Crystal  Symmetry  System  Method  Remark  Result  expt.
Pb2ZrSnO6  P4/mmm  -  DFT-PBE  -  lowest optical phonon at the zone centre (negative if imaginary) -113.2 cm⁻¹; mean electronic relative permittivity 6.504; long-wavelength refractive index (mean over directions) 2.550; birefringence (extraordinary less ordinary index) 0.018  -
Ba2SrSn3O9  P-3m1  -  DFT-PBE  doubtful  hole mass (harmonic mean over directions) 0.999 m_e  -
LaPt3Ga2  #191  +2% biaxial strain in the (0001) plane  WC  -  volume 19 Å³ per atom  -
fluorite-type MgF2  #225  -  DFT-PBEsol  without LO-TO splitting  highest zone-center phonon frequency 392 cm⁻¹  MgF2 (rutile, P42/mnm): highest zone-centre phonon 511.2 cm⁻¹ (single crystal, 300 K, Raman spectroscopy)
CuTlO2  #166  -  PET-MAD-S 1.6 (machine-learned potential)  -  volume 12 Å³ per atom  -
ZrSn2Se6  -  two-dimensional crystal  DFT (LDA)  -  calculated smallest direct gap 0.714 eV  -
VTe2  -  two-dimensional crystal  DFT-PBEsol  without LO-TO splitting  highest zone-center phonon frequency 300 cm⁻¹  -
4H-SiC  -  +3% biaxial strain in the (0001) plane  DFT (LDA)  -  calculated smallest direct gap 3.238 eV  unstrained SiC (3C, F-43m): smallest direct gap 6.0 eV (298 K)
ordered GeS0.5Se0.25Te0.25  #6  Pm order with 67% unlike pairs  DFT-r2SCAN  doubtful: it includes the strain energy of another functional's geometry  energy relative to the Pm order with 22% unlike pairs -0.499 meV/atom  -
Zn2SSe  P3m1  -  DFT (LDA)  -  lattice constant a 3.843 Å; lattice constant c 12.60 Å; density 4.981 g/cm³; mean distance to the nearest neighbour 2.336 Å  -
Cs2PbGeBr6  P4/mmm  -  DFT (LDA)  doubtful: it includes the strain energy of another functional's geometry  formation energy -1.5 eV per atom  -
GaAl2P3  #119  +2% biaxial strain in the (100) plane  MACE-MPA-0 (machine-learned potential)  -  energy relative to the unstrained cell 9.066 meV/atom; mean in-plane stress, positive in tension 3.454 GPa  -
HfZr3O8  I-42m  -  DFT-r2SCAN  -  volume 11 Å³ per atom  -
ScInSi2O7  C2  -  DFT-PBEsol  -  hole mass (harmonic mean over directions) 2.230 m_e  -
Bi2SiO5  #36  +1.2% shear strain between [001] and [100]  PBE+D3  -  calculated smallest direct gap 2.657 eV  -
Ba3SrNb2O9  P63/mmc  -1.5% biaxial strain in the (0001) plane  HSE06@PBE  -  calculated smallest direct gap 5.408 eV  -